CeCuOS [P4/nmm, tetragonal] by DFT (PBEsol) (remark: without LO-TO splitting) => highest zone-center phonon 472 cm⁻¹
Ga7N2P2As3 [R3m, rhombohedral] by DFT (r2SCAN) (remark: without LO-TO splitting) => highest zone-center phonon 596 cm⁻¹
Al4NSb3 [I-42m] by DFT (r2SCAN) (remark: without LO-TO splitting) => highest zone-center phonon 568 cm⁻¹
ZnSiAs2 [R3m], +2% biaxial strain in the (11-20) plane by DFT (PBEsol) (remark: without LO-TO splitting) => highest zone-center phonon 411 cm⁻¹
BeTe [F-43m], +2.25% shear strain between [110] and [001] by DFT (r2SCAN) (remark: without LO-TO splitting) => highest zone-center phonon 464 cm⁻¹; vs measured: BeTe (F-43m): highest zone-centre phonon = 461 cm⁻¹ (film, Raman scattering)
TiAu4 [I4/m, tetragonal], +1.5% [100] uniaxial strain by EAM (force field) (remark: without LO-TO splitting) => highest zone-center phonon 188 cm⁻¹
K2NiF4-type Ba2ZrO4, (001)-plane biaxial strain: -1.5% by SevenNet-l3i5+D3(BJ) (machine-learned potential) (remark: without LO-TO splitting) => highest zone-center phonon 558 cm⁻¹
CrIr3 [Pm-3m] by optB88-vdW (remark: without LO-TO splitting) => highest zone-center phonon 175 cm⁻¹
chromium monocarbide [Fm-3m, cubic], (110)-plane biaxial strain: -1.6% by PET-OMat-S (machine-learned potential) (remark: without LO-TO splitting) => highest zone-center phonon 481 cm⁻¹
Cs2InCl5 [I4mm] by DFT (r2SCAN) (remark: without LO-TO splitting) => highest zone-center phonon 318 cm⁻¹
ordered Mg0.5Zn0.5Te0.25S0.75 [Cm, monoclinic] by SevenNet-0 (machine-learned potential) (remark: without LO-TO splitting) => highest zone-center phonon 325 cm⁻¹
ordered Sn0.25Si0.75 [Pmmn, orthorhombic], (010)-plane biaxial strain: -0.75% by PET-OMat-S (machine-learned potential) (remark: without LO-TO splitting) => highest zone-center phonon 488 cm⁻¹